Calculated properties

Formula & Symmetry & Case & Theory & Remark & Result & expt. \\
\hline
AgCu3In & P-1, #2 & (001)-oriented surface, t_film = 18.2 Å & LDA & - & density of electronic states g(E) within roughly 0.2 eV on either side of the Fermi level 0.317 states/eV per atom & - \\
Zr3Ta2Ge3 & P63/mcm & Nb substituting for Zr, 1 in 12 & r2SCAN+rVV10 & - & density of electronic states g(E) within roughly 0.4 eV on either side of the Fermi level 0.543 states/eV per atom & - \\
Fe2CoNi2 & R-3m, #166 & (10-11)-oriented surface, t_film = 4.3 Å & EAM (force field) & - & surface energy γ 1.93 J/m² & - \\
Sr2IrN2 & I4/mmm, #139 & neutral nitrogen vacancy (VN), 25-atom supercell & r2SCAN+SOC & - & density of electronic states g(E) within roughly 0.4 eV on either side of the Fermi level 0.638 states/eV per atom & - \\
Co5Sn7 & I4mm, #107 & - & MS1 & - & density of electronic states g(E) within roughly 0.4 eV on either side of the Fermi level 0.558 states/eV per atom & - \\
CsMo3S3 & P63/m, #176 & (0001)-oriented surface, t_film = 11.0 Å & r²SCAN & - & work function φ 4.17 eV & - \\
TaIrZn2 & F-43m, #216 & - & r2SCAN+SOC & doubtful: the gap is so narrow that the bands may be inverted & hole effective mass (harmonic mean over directions) 0.645 m_e & - \\
MgIn2Se4 & P-42m, #111 & neutral indium vacancy (VIn), 28-atom supercell, referenced to the pure elements & PBEsol & - & defect formation energy 3.40 eV & - \\
Ag7AuCuSn2 & Cm, #8 & - & SG4 & doubtful: it includes the strain energy of another functional's geometry & ΔH_f -0.04 eV per atom & - \\
TaPt2Si3 & - & (010) film, ≈9-Å-thick layer with the outermost Ta substituted by Ti, indices in the ordered crystal's lattice basis & r²SCAN & - & work function φ 4.09 eV & - \\
EuCuGa3 & I4mm & - & r²SCAN & not the ground state & ΔH_f -0.50 eV per atom & - \\
Hf2CSe & P63/mmc, #194 & - & r²SCAN & - & lattice parameter a 3.435 Å; cell length c 12.41 Å; crystal density 11.73 g/cm^3; average distance from each atom to its closest neighbor 2.420 Å; smallest interatomic separation 2.304 Å & a = 3.42 Å (powder, 303 K, X-ray diffraction) \\
Fe4CoAl2 & R-3m & Hg substituting for Al, 1 in 8 & PBEsol & - & lattice parameter a 4.015 Å; cell length c 17.43 Å; average bond length at the dopant site (14 nearest neighbors) 2.698 Å; volumetric strain based on volume per atom 3.440 % & - \\
ZrZnGa2 & P4/mmm & - & PET-OMat-S (machine-learned potential) & - & V/N 16.9 Å³/atom & - \\
Sr5Pd2Ag & Fmmm & neutral Ag-on-Pd antisite, 32-atom cell, from the pure elements & r2SCAN+SOC & doubtful: it includes the strain energy of another functional's geometry & defect formation energy 0.81 eV & - \\
Ru2CoNiAl4 & P4/mmm & neutral Co vacancy, 32-atom cell, from the pure elements & MACE-MPA-0 (machine-learned potential) & - & defect formation energy 1.61 eV & - \\
Pd3Se4 & C2/m, #12 & - & r²SCAN & - & V/N 19.7 Å³/atom & - \\
NbNi7 & P-6m2, #187 & neutral niobium on the nickel site (NbNi) (site 3 of 3), 24-atom supercell & r²SCAN & doubtful: the average over energy may be far from the value at the Fermi level itself, and can even change the other way & density of electronic states g(E) within roughly 0.4 eV on either side of the Fermi level 1.025 states/eV per atom & - \\
NpSeO5 & P21/m, #11 & - & r2SCAN+D3(BJ) & - & maximum spin magnetic moment on a single atom 0.776 μ_B & - \\
ThNiAl & P-62m, #189 & (10-10)-oriented surface, t_film = 12.0 Å & HSE06 & - & computed band-gap energy 0.00 eV & - \\
Cu6Zn5Ge & P2/m, #10 & neutral copper vacancy (VCu) (next to 4 Cu, 1 Ge and 7 Zn), 24-atom supercell & LDA & - & density of electronic states g(E) within roughly 0.4 eV on either side of the Fermi level 0.258 states/eV per atom & - \\
Ti3Se2S3Te & P1, #1 & - & BEEF-vdW & - & V/N 23.4 Å³/atom & - \\
Ba2SrAg & Pnma, #62 & (010)-oriented surface, t_film = 5.5 Å & PBEsol & - & work function φ 2.32 eV & - \\
Ba2F2BrI & P4mm & neutral Br vacancy, 24-atom cell, from the pure elements & HSE06 & doubtful: it includes the strain energy of another functional's geometry & defect formation energy 4.26 eV & - \\
SrO3 & Aea2, #41 & (100)-oriented surface, t_film = 11.7 Å & optB88-vdW & - & ionization potential (IP) 4.31 eV & - \\
Mg2PbF6 & P-31m & (10-11) surface, 10.3 Å film & SevenNet-0+D3(BJ) (machine-learned potential) & - & surface energy γ 0.57 J/m² & - \\
Ca3Ni7SiGe & R3m, #160 & - & optB88-vdW & doubtful: it includes the strain energy of another functional's geometry & ΔH_f -0.40 eV per atom & - \\
perovskite CaIrO3 & - & - & HSE06 & - & density of electronic states g(E) within roughly 0.4 eV on either side of the Fermi level 0.337 states/eV per atom & - \\
RbCrI3 & C2/m, #12 & (100)-oriented surface, t_film = 20.4 Å & HSE12 & - & computed band-gap energy 2.66 eV & - \\
ScSbSe2Te & - & arsenic substitutional on tellurium (AsTe) (next to 3 Sb) in a sheet, 1/6 substitution & PBEsol & - & substitutional energy 0.53 eV & - \\
ZrSnS4 & - & sheet & PBEsol & - & electron affinity (EA) 5.30 eV & - \\
Cd2HgZnS4 & Pmm2 & neutral Cd vacancy, 32-atom cell, from the pure elements & HSE06 & doubtful: it includes the strain energy of another functional's geometry & defect formation energy 4.93 eV & - \\